DFT results

compound	space group	functional	result	experimental value
NbRh5Zn4 intermetallic	P4/mmm, no. 123	r2SCAN meta-GGA	interband ε2 averaged over 800–2500 nm 35	-
Ga2Te5 (gallium telluride)	I4/m, no. 87	GW (G0W0@r2SCAN)	calculated minimum vertical gap between the valence and conduction bands 1.66 eV; quasiparticle weight at the valence band maximum 0.76; Z factor at the conduction band edge 0.78; calculated E_gap with SO coupling 1.58 eV; calculated Eg^dir (with SOC) 1.61 eV	Ga2Te5 (I4/m): smallest direct gap = 1.36 eV (film, optical absorption corrected for scattering)